First-principles data

At the r2SCAN level, CoPt3 (space group Pm-3m) shows a cell volume per atom of 14.5 Å³ per atom. As measured, it has a volume of 14.06 Å³/atom (diffraction).
At the PBE0 level, BiLaCaO₂F₄ (space group #107) shows a cell volume per atom of 15.1 Å³ per atom.
At the r2SCAN+rVV10 level, Li₃CuO₃ (lithium copper oxide) (space group #136) shows a cell volume per atom of 9.4 Å³ per atom.
At the HSE06 level, gallium ferrite (space group #148) shows a cell volume per atom of 9.9 Å³ per atom.